First-principles data

According to PBE0@PBE, ordered Cd0.5Zn0.5Te (space group R3m) has a theoretical band gap of 2.25 eV. According to GW (G0W0 from PBE), CaMgS2 (space group R-3m) (on the lattice of SrMgS2) has a theoretical band gap of 4.51 eV. According to PBE0@PBE, YPb2TaO6 (space group P4/mmm) (at 12 GPa) has a theoretical band gap of 3.86 eV. At the PW91 level, CdMnTe2 (space group Cm) shows a theoretical band gap of 1.07 eV. As measured, CdMnTe2 (alloy, F-43m) has a band gap of 2.1 eV (293 K, optical absorption edge). According to LAK, TiTaC2 (space group P2/m) has a theoretical band gap of 0.00 eV. According to HSE06@PBE, Li2TaNbO6 (space group R-3) (at 2 GPa) has a theoretical band gap of 4.77 eV. At the HSE06@PBE level, MgBr2 (space group P-3m1) (on the lattice of MgCl2) shows a theoretical band gap of 5.97 eV. At the PBE+D3(BJ) level, Cs3GaP2 (space group C2/c) shows a theoretical band gap of 1.09 eV. At the HSE06 hybrid DFT level, K2TlScBr6 (space group Fm-3m) shows a theoretical band gap of 3.83 eV. At the PBE0@PBE level, SrAl2SnO6 (space group R3) shows a theoretical band gap of 4.45 eV. At the DFT (PBE) level, NaCl-type SnSe (+1.2% biaxial strain in the (110) plane) shows a theoretical band gap of 0.00 eV. In experiments on unstrained SnSe (α, Pnma), the band gap is 0.86 eV. According to HSE06@PBE, HfGe2SiO8 (space group P3) (+2.4% biaxial strain in the (0001) plane, other dimensions held) has a theoretical band gap of 5.20 eV. According to r2SCAN meta-GGA, NbAg7 (space group Im-3m) has a theoretical band gap of 0.00 eV. According to DFT (PBE), MoP2 (space group C2/m) (+2% uniaxial strain along [010]) has a theoretical band gap of 0.00 eV. Experiment gives unstrained MoP2 (orthorhombic Cmc21) a band gap of 0 eV (metallic, no gap). At the PBE0 level, Zn3S2Se (space group P3m1) (at 3 GPa) shows a theoretical band gap of 3.65 eV. At the DFT (PBE) level, Co4HfZrSi4 (space group Cmmm) (at 5 GPa) shows a theoretical band gap of 0.00 eV. At the HSE06 hybrid DFT level, CaB6 (space group Pm-3m) (+2.4% biaxial strain in the (110) plane, other dimensions held) (remark: doubtful: the step to a band edge, which was taken from another method's bands, may not hold here) shows a theoretical band gap of 0.54 eV. When unstrained CaB6 (cubic hexaboride, Pm-3m) is measured, the band gap is 1.15 eV (single crystal, ARPES combined with RIXS and x-ray absorption). At the DFT (PBE) level, a nanosheet of WZrSe4 shows a theoretical band gap of 0.00 eV. At the PBE0@PBE level, a nanosheet of ordered W0.5Mo0.5S2 (+0.5% biaxial strain in its plane) shows a theoretical band gap of 2.82 eV. At the revPBE level, ordered Zr0.75Ti0.25O2 (space group P-4m2) shows a theoretical band gap of 2.29 eV. According to PBE+D3(BJ), Janus SnSSe has a theoretical band gap of 0.75 eV. Measurements on SnSSe (alloy, P-3m1) find a band gap of 1.59 eV (nanostructure, diffuse reflectance). At the HSE06@PBE level, ordered MoS0.5Se1.5 (space group P-6m2) (-1.5% biaxial strain in the (0001) plane) shows a theoretical band gap of 0.88 eV. According to r2SCAN meta-GGA, NaBiO2 (space group P63/mmc) (on the lattice of InBiO2) has a theoretical band gap of 0.66 eV. According to DFT (PBE), BaIn2Si2O8 (space group P-3) has a theoretical band gap of 3.20 eV.